Computed values

DFT (PBEsol) run on Sc2MoMn (space group P4mm), (110) surface plane, thickness t = 4.3 Å finished: DOS within ~0.2 eV of EF = 1.583 states/eV per atom
HISS run on MoRu2Ni2 (space group I4mm), (110) surface plane, thickness t = 5.5 Å finished: DOS within ~0.2 eV of EF = 0.690 states/eV per atom
DFT (LDA) run on AuInSb (space group P3m1), (11-20) surface plane, thickness t = 6.1 Å finished: DOS within ~0.2 eV of EF = 0.372 states/eV per atom
r2SCAN+SOC run on W3RuIr2 (space group P4/mmm) finished: DOS within ~0.2 eV of EF = 0.616 states/eV per atom
hybrid DFT (HSE06) run on layered LiMoO2 (space group R-3m), (10-10) surface plane, thickness t = 4.0 Å finished: DOS within ~0.2 eV of EF = 0.115 states/eV per atom
DFT (LDA) run on Ba4Mg3Ag (space group P4/mmm) finished: DOS within ~0.2 eV of EF = 0.913 states/eV per atom
DFT (PBEsol) run on Hf4Ru3Ir, (100) surface slab, roughly 11 Å in thickness, a {110} face of the cubic parent, outermost ruthenium substituted with platinum finished: DOS within ~0.2 eV of EF = 0.429 states/eV per atom
DFT (PBEsol) run on LaRh2P2 (space group I4/mmm), (100) surface plane, thickness t = 6.2 Å finished: DOS within ~0.2 eV of EF = 0.856 states/eV per atom
DFT (r2SCAN) run on Sr2Pd2Ga (space group Immm), (100) surface, 8.6 Å film finished: DOS within ~0.2 eV of EF = 0.615 states/eV per atom
DFT (PBEsol) run on Ru5Ni (space group R32), (10-10) surface, 4.0 Å film finished: DOS within ~0.2 eV of EF = 1.516 states/eV per atom
DFT (r2SCAN) run on L12 TiIr3, (111) surface plane, thickness t = 8.9 Å finished: DOS within ~0.2 eV of EF = 1.130 states/eV per atom
DFT (LDA) run on SrCa4Ag2 (space group P21/m), (001) surface plane, thickness t = 8.2 Å (remark: doubtful) finished: DOS within ~0.2 eV of EF = 0.690 states/eV per atom
MS-B86bl run on LaCo2Ga5 (space group Immm), (010) surface, 10.2 Å film finished: DOS within ~0.2 eV of EF = 0.518 states/eV per atom
DFT (PBEsol) run on YMnVSi2 (space group I-4m2), (100) surface, 7.6 Å film (remark: doubtful) finished: DOS within ~0.2 eV of EF = 0.751 states/eV per atom, near-EF spin polarization = -12.05 %, largest on-site spin moment = 1.925 Bohr magnetons
hybrid DFT (HSE06) run on Rh3NiB2 (space group C2/m), (100) surface plane, thickness t = 16.4 Å finished: DOS within ~0.2 eV of EF = 0.502 states/eV per atom
DFT (r2SCAN) run on Lu3Ru2Ge3 (space group Cmcm), (110) surface plane, thickness t = 7.8 Å finished: DOS within ~0.2 eV of EF = 0.571 states/eV per atom
r2SCAN+SOC run on BaLa3 (space group R-3m), (11-20) surface, 11.2 Å film finished: DOS within ~0.2 eV of EF = 1.655 states/eV per atom
DFT (PBEsol) run on CaNiO3 (space group I4/mcm), (100) surface plane, thickness t = 10.1 Å (remark: doubtful: the cell isn't fully relaxed) finished: DOS within ~0.2 eV of EF = 0.786 states/eV per atom, near-EF spin polarization = -38.43 %, largest on-site spin moment = 0.200 Bohr magnetons
WC run on SrGaN (space group P4/nmm), (100) surface plane, thickness t = 9.4 Å finished: DOS within ~0.2 eV of EF = 0.252 states/eV per atom
rev-vdW-DF2 run on WHg2TlF6 (space group Immm), (010) surface, 7.8 Å film finished: DOS within ~0.2 eV of EF = 1.525 states/eV per atom
hybrid DFT (HSE06) run on SrCuSn2 (space group Cmcm), (001) surface plane, thickness t = 4.5 Å finished: DOS within ~0.2 eV of EF = 0.625 states/eV per atom
r2SCAN+SOC run on Au3ZnSn3 (space group R-3), (11-20) surface, 7.9 Å film (remark: doubtful) finished: DOS within ~0.2 eV of EF = 0.387 states/eV per atom
DFT (LDA) run on IrCoGe2 (space group P4/mmm) finished: DOS within ~0.2 eV of EF = 0.837 states/eV per atom, Fermi velocity averaged over the Fermi surface = 3.795 10⁵ m/s, near-EF spin polarization = -7.77 %, largest on-site spin moment = 0.169 Bohr magnetons
HSEsol run on UIr3 (space group Pm-3m), (111) surface, 11.6 Å film finished: DOS within ~0.2 eV of EF = 0.514 states/eV per atom
rVV10 run on MnFeS2 (space group P-4m2), nanosheet, 2L (remark: doubtful: the average over energy may be far from the value at the Fermi level itself, and can even change the other way) finished: DOS within ~0.2 eV of EF = 0.643 states/eV per atom
LDA+SOC run on lanthanum orthoferrite (LaFeO3) (space group R-3c) finished: DOS within ~0.2 eV of EF = 0.633 states/eV per atom, largest on-site spin moment = 2.311 Bohr magnetons, magnitude of the largest atomic orbital magnetic moment = 0.063 Bohr magnetons; vs measured: LaFeO3 (orthorhombic perovskite, Pnma): ordered moment 3.9 μB (for Fe)
BLYP run on Sc6PtCu5 (space group Cmmm), (010) surface plane, thickness t = 20.5 Å finished: DOS within ~0.2 eV of EF = 0.799 states/eV per atom
HSE12s run on Sc4ZrNi5 (space group P4/mmm) finished: DOS within ~0.2 eV of EF = 0.571 states/eV per atom
hybrid DFT (HSE06) run on BaZnIn3 (space group I4mm), (100) surface, 4.7 Å film finished: DOS within ~0.2 eV of EF = 0.456 states/eV per atom
BEEF-vdW run on FePd8 (space group I4/mmm) finished: DOS within ~0.2 eV of EF = 0.985 states/eV per atom, near-EF spin polarization = -33.94 %, largest on-site spin moment = 3.310 Bohr magnetons
DFT (PBEsol) run on LaRuNiGa2 (space group P4/nmm), (100) surface, 6.5 Å film (remark: doubtful) finished: DOS within ~0.2 eV of EF = 0.596 states/eV per atom
DFT (r2SCAN) run on MgScS2 (space group R-3m), (11-20) surface plane, thickness t = 5.4 Å finished: DOS within ~0.2 eV of EF = 0.539 states/eV per atom